First-principles data

- Yb(IO$_3$)$_3$·2H$_2$O (P$\bar{1}$): r2SCAN+rVV10 atomic volume 12.1 Å³/atom; vs lab value: volume = 12.66 Å³/atom (diffraction)
- Cr$_2$AlC (R3m): r2SCAN meta-GGA bare plasma frequency ω$_{pl}$ 2.82 eV, v$_F$,rms 2.88 ×10⁵ m/s, bulk resistivity × electron mean free path 19.3 ×10⁻¹⁶ Ω m², lowest free-carrier plasma energy 0.97 eV, Drude plasma energy (maximum over directions) 3.39 eV, ρλ along the most favorable axis 13.5 ×10⁻¹⁶ Ω m²
- CaAg$_2$SnBr$_6$ (R$\bar{3}$): r2SCAN+rVV10 CBM effective mass 0.79 mₑ
- ThMgAsN (R-3m): r2SCAN meta-GGA computed spin-orbit-corrected direct band-gap energy 1.67 eV
- Cu13Fe2Ge2S16 (P-43m): r2SCAN meta-GGA average partial charge on copper by Bader partitioning 0.60 e, average partial charge on iron by Bader partitioning 1.16 e, average partial charge on germanium by Bader partitioning 1.34 e, average partial charge on sulfur by Bader partitioning -0.80 e
- Nd3CuSnSe7 (P6_3): r2SCAN+rVV10 shifted to the HSE06 gap ordinary refractive index at 589 nm 3.19, n$_c$(589 nm) 3.10
- BeGaAlSe$_4$ (I$\bar{4}$): r2SCAN meta-GGA electric field gradient V$_{zz}$ at Se -21.0 ×10²¹ V/m², selenium electric field gradient (EFG) asymmetry parameter 0.61
- C6H10O6 (C2): r2SCAN+rVV10 B$_0$ 18 GPa